DFT results

Formula & Symmetry & Case & Functional & Remark & Result & experiment \\
\hline
Sc3RuCo2Ga3 & P31m & - & DFT (r2SCAN) & - & D(E) averaged from about 0.4 eV below to about 0.4 eV above E_F 0.733 states/eV per atom; spin polarization P close to the Fermi level -20.51 %; largest local magnetic moment (spin contribution) 1.070 μB & - \\
Mg₃Au₂In₂Ge₂ & Cm & - & DFT (r2SCAN) & doubtful: it includes the strain energy of another functional's geometry & formation enthalpy -0.2 eV per atom & - \\
Si₆CSn₃Ge₂ & C2 & - & rSCAN & - & D(E) averaged from about 0.4 eV below to about 0.4 eV above E_F 0.064 states/eV per atom & - \\
MnAlTe₄ & P2/m & sheet, 2 layers & hybrid DFT (HSE06) & - & largest local magnetic moment (spin contribution) 3.864 μB & - \\
ordered Si₀.₅Sn₀.₅(100) slab & Pmna & 8.3 Å film, hydrogen-capped & r2SCAN+rVV10 & - & calculated energy gap 1.0 eV & - \\
CsYMnBr₆(112̄0) slab & P312 & 14.0 Å film & hybrid DFT (HSE06) & - & magnetic moment per atom 0.6 μB per atom & - \\
Fe₄Pd₄Ni(001) slab & I4/mmm & 3.6 Å film & hybrid DFT (HSE06) & doubtful: the run may have ended in a false, metastable or unconverged electronic or spin state & D(E) averaged from about 0.2 eV below to about 0.2 eV above E_F 0.240 states/eV per atom; spin polarization P close to the Fermi level -27.79 % & - \\
RbGaP(010) slab & C2/m & 5.9 Å film & N12-SX & - & calculated energy gap 0.7 eV & - \\
Co₄GaSe₈(001) slab & F4̄3m & 15.0 Å film & vdW-DF3-opt1 & - & electron work function 5.3 eV & - \\
ordered Mg₀.₄Zn₀.₆S₀.₈Se₀.₂ & Imm2 & neutral point defect Zn_S (site 4 of 4), 30-atom cell & HISS & - & calculated widest gap in the density of states around E_F 1.247 eV; calculated E_LUMO − E_HOMO 1.097 eV & - \\
Cs2MgCl4 & I4/mmm & - & DFT (LDA) & - & cell volume per atom 29 A^3/atom & Cs2MgCl4 (Pnma): volume 34.72 Å³/atom (diffraction) \\
Co2MoSi3 & R3m & - & DFT (PBEsol) & - & shear modulus (VRH average) 108.5 GPa; isotropic Young's modulus in the Voigt–Reuss–Hill (VRH) scheme 277.4 GPa; elastic constant C11 358.3 GPa; elastic constant C12 144.1 GPa; elastic constant C13 123.4 GPa & - \\